First-principles data

DFT (r2SCAN) predicts that erniggliite (As2S6SnTl2) ((0001) in-plane biaxial strain of +1.2%) has an a-axis lattice constant of 6.795 Å, a c of 7.246 Å, a density of 4.984 g/cm³, an average distance from each atom to its closest neighbor of 2.475 Å, a shortest S–X distance (X in the first shell) of 2.259 Å and a longest center-to-vertex distance in the S coordination polyhedron of 2.259 Å. In the lab, unstrained As2S6SnTl2 (P-3) shows a = 6.68, c = 7.164 Å. In the lab, unstrained As2S6SnTl2 (erniggliite, P-3) shows a density of 5.24 g/cm³ (X-ray density).

DFT-PBE predicts that CoNi2Si6 (P-3m1, No. 164) ((0001) in-plane biaxial strain of +1%) has an a-axis lattice constant of 3.858 Å, a c of 9.290 Å, a density of 4.781 g/cm³, an average distance from each atom to its closest neighbor of 2.323 Å, a shortest Si–X distance (X in the first shell) of 2.285 Å and a longest center-to-vertex distance in the Si coordination polyhedron of 2.725 Å.

DFT-PBEsol predicts that zinc-blende AlP ((111) in-plane biaxial strain of +1%) has an a-axis lattice constant of 5.498 Å, a density of 2.317 g/cm³, an average distance from each atom to its closest neighbor of 2.371 Å, a shortest Al–X distance (X in the first shell) of 2.371 Å, a longest center-to-vertex distance in the Al coordination polyhedron of 2.384 Å and a relative change in the (111) interplanar spacing of -0.555 %. When unstrained AlP (F-43m) is measured, the density is 2.424 g/cm³. When unstrained AlP (zincblende (B3), F-43m) is measured, a = 5.43 Å.

DFT-PBEsol gives AgCrSeTe (R3m, No. 160) ((0001) in-plane biaxial strain of +3%) an a-axis lattice constant of 3.934 Å, a c of 20.80 Å, a density of 6.547 g/cm³, an average distance from each atom to its closest neighbor of 2.638 Å, a shortest Ag–X distance (X in the first shell) of 2.655 Å and a longest center-to-vertex distance in the Ag coordination polyhedron of 2.855 Å.